formula & symmetry & system & functional & remark & result & lab value \\
\hline
PtPd & P$\bar{6}$m2 & - & DFT (PBEsol) & - & volume 14.8 Å³ per atom & - \\
Sc$_{3}$Pt$_{7}$Si$_{4}$ & P$\bar{1}$ & neutral Si antisite on the Pt site (SiPt) (next to 4 Si), 28-atom cell, from the pure elements & r2SCAN+D3(BJ)-ATM & doubtful: it includes the strain energy of another functional's geometry & formation energy 2.34 eV & - \\
Ni4Al & C2/m & - & r2SCAN meta-GGA & - & lattice constant a 7.812 Å; lattice constant b 3.557 Å; lattice constant c 5.524 Å & - \\
TiWGe$_{2}$Si$_{2}$ & F222 & - & LAK & - & density of states within about 0.4 eV of the Fermi level 0.297 states/eV per atom & - \\
Au$_{6}$AgIn$_{3}$ & P2$_{1}$/m & - & HSE06 hybrid DFT & doubtful: it includes the strain energy of another functional's geometry & formation energy -0.13 eV per atom & - \\
PdSe$_{6}$Br$_{2}$ & P$\bar{1}$ & neutral vacancy on the Se sublattice (VSe) (site 3 of 3), 27-atom cell, from the pure elements & r2SCAN+D3(BJ)-ATM & - & formation energy 0.76 eV & - \\
Ce2Cu2O2TeS & Imma & - & DFT (PBEsol) & - & net magnetic moment 0.25 μB per atom & - \\
Sc2GaAlAs4 & Amm2 & - & DFT-LDA & - & mean electron effective mass 0.40 electron masses & - \\
Pt3Bi4Te2 & P31m & Br substituting for Te, 1 in 6 & r2SCAN meta-GGA & - & density of states within about 0.4 eV of the Fermi level 0.427 states/eV per atom & - \\
Au$_{2}$CuSn$_{4}$ & C2/m & (001)-oriented surface, 11.7 Å film & DFT (PBEsol) & - & density of states within about 0.2 eV of the Fermi level 0.394 states/eV per atom & - \\
AuInTe2 & Pccm & sheet, 4 layers & r2SCAN+D3(BJ) & - & electron affinity 4.50 eV & - \\
FePt$_{5}$Zn$_{4}$ & P4/mmm & (101)-oriented surface, 11.1 Å film & r2SCAN meta-GGA & - & density of states within about 0.2 eV of the Fermi level 0.378 states/eV per atom; spin polarisation near the Fermi level -25.15 %; largest spin moment on one atom 3.405 μB & - \\
CsBr$_{2}$ & I4/mmm & (100)-oriented surface, 12.2 Å film & r2SCAN meta-GGA & - & surface energy 0.24 J/m² & - \\
1T-PdSe2 & P-3m1 & (11-20) surface, 7.5 Å film & DFT-LDA & - & work function 5.02 eV & PdSe2 (puckered pentagonal layered, Pbca): work function = 4.88 eV (film, 20 layers, Kelvin probe force microscopy) \\
CrPt$_{2}$Pd & P4/mmm & Mn at the Cr position (MnCr), 1 in 8 & HSE06 hybrid DFT & doubtful: it includes the strain energy of another functional's geometry & substitution energy -0.93 eV & - \\
TiNbNi$_{2}$Zn$_{2}$ & - & (10$\bar{1}$0)-cut slab, about 15 Å thick, with Pt for the outermost Ni & SG4 & - & work function 4.86 eV & - \\
LaYS$_{2}$ & R$\bar{3}$m & neutral vacancy on the La sublattice (VLa), 28-atom cell, from the pure elements & DFT (PBEsol) & - & formation energy 2.20 eV & - \\
CsVSe$_{2}$ & C2/c & (001)-oriented surface, 5.3 Å film & DFT (PBEsol) & - & surface energy 0.56 J/m² & - \\
M'-GdTaO$_{4}$ & - & (010)-oriented surface, 10.9 Å film & DFT (PBEsol) & - & ionization potential 7.36 eV & - \\
Cu2AgAsS4 & C2 & - & DFT (PBEsol) & - & volume 19.1 Å³ per atom & - \\
CrSbS$_{3}$ & Pnma & - & r2SCAN meta-GGA & - & volume 20.9 Å³ per atom & - \\
Zr$_{2}$CuTe$_{4}$ & I4$_{1}$/amd & Ni at the Cu position (NiCu), 1 in 4 & r2SCAN+SOC & - & density of states within about 0.4 eV of the Fermi level 0.488 states/eV per atom & - \\
Zr$_{4}$Ti$_{3}$N$_{7}$ & P$\bar{1}$ & Mo at the Ti position (MoTi) (site 2 of 2), 1 in 6 & r2SCAN meta-GGA & - & substitution energy 2.96 eV & - \\
Ti$_{3}$MoCo$_{2}$ & P4/mmm & (101)-oriented surface, 8.6 Å film & DFT (PBEsol) & - & work function 4.19 eV & - \\
MgAg2SnSe4 & C2 & - & r2SCAN-L & - & onset of strong absorption (10 per μm) 1.699 eV; reflectance at 589 nm 25.99 %; refractive index at 589 nm 2.518; extinction coefficient at 589 nm 1.111; refractive index at 193 nm 2.111; extinction coefficient at 193 nm 1.727 & - \\
In2AlNAs2 & P3m1 & (11-20) surface, 7.9 Å film & HSE06 hybrid DFT & doubtful: it includes the strain energy of another functional's geometry & surface energy 0.45 J/m² & - \\
orthorhombic InS & - & Nb at the In position (NbIn), 1 in 16 & HSE06 hybrid DFT & doubtful & computed gap between filled and empty levels 0.000 eV; net spin moment of the cell 1.997 μB; largest spin moment on one atom 1.234 μB & - \\
CaGa$_{2}$SnO$_{6}$ & R$\bar{3}$ & - & HISS & - & mean electron effective mass 0.38 electron masses & - \\
YCo$_{4}$Sn$_{2}$Ge$_{4}$ & I$\bar{4}$2m & (001)-oriented surface, 12.5 Å film & HSE06 hybrid DFT & - & density of states within about 0.2 eV of the Fermi level 0.389 states/eV per atom & - \\
Sr3Au2In7 & C2/m & Ga substituting for In (7-fold site), 1 in 21 & DFT (PBEsol) & - & density of states within about 0.4 eV of the Fermi level 0.415 states/eV per atom & - \\
FeSb2O6 & P42/mnm & - & r2SCAN meta-GGA & - & net magnetic moment 0.46 μB per atom & - \\
Mg2Zn2S3Se & R3m & In substituting for Zn (next to 4 S), 1 in 8 & r2SCAN meta-GGA & - & substitution energy 1.69 eV & - \\